First-principles data

[r²SCAN] WCo (P-1, no. 2): unit-cell edge length a = 2.639 Å, b lattice parameter = 4.265 Å, unit-cell parameter c = 4.553 Å, calculated density = 15.73 g cm⁻³, average nearest-neighbor distance = 2.574 Å, avg. distance from Co to its 12 NNs = 2.621 Å
[PET-OMAD-S (machine-learned potential)] Sn4Cd5PbSe2Te8 (Amm2, no. 38): highest phonon frequency at q = 0 for the cell used in the calculation = 146.9 cm-1
[GGA-PBEsol] CuHg2AlS4 (I-4): theoretical largest energy gap near the Fermi level = 0.222 eV, theoretical HOMO-LUMO gap = 0.222 eV
[r²SCAN] WPd12 (Im-3, no. 204), Zn-for-Pd substitution, 1 in 24: near-Fermi-level density of states (DOS, window half-width ≈ 0.4 eV) = 0.886 states/eV per atom
[GGA-PBEsol] HfWO5 (Pm): cell volume per atom = 13 Å³ per atom
[GGA-PBEsol] Ba2MgBi2 (C2/c, no. 15), In-for-Mg substitution, 1 in 6: substitutional energy = 0.8 eV
[SevenNet-l3i5 (machine-learned potential)] AlB2-type VB2: cell volume per atom = 8 Å³ per atom [experimental value: volume 7.82 Å³/atom (diffraction)]
[HSE] delafossite ScCuO2 (R-3m, no. 166), Te-for-Cu substitution, 1 in 7 (remark: doubtful: it includes the strain energy of another functional's geometry): substitutional energy = 1.5 eV
[r²SCAN] (0001)-oriented AmCl3 surface (P63/m, no. 176), 6.2 Å film (remark: doubtful: it includes the strain energy of another functional's geometry): surface energy γ = 0.4 J m⁻²
[GGA-PBEsol] MgPd7Sb2As2 (C2/m) (remark: doubtful: it relaxed to a cell whose proportions differ from the given one's by over 8%): formation enthalpy = -0.4 eV atom⁻¹
[r2SCAN+SOC] Mn5Si3-type Nb5Si3, Rh-for-Nb substitution (8-fold site), 1 in 20: substitutional energy = 0.4 eV
[vdW-DF-cx] Hf3Rh2In3 (P-62m, no. 189), Ir-for-Rh substitution, 1 in 6 (remark: doubtful: it includes the strain energy of another functional's geometry): substitutional energy = -0.2 eV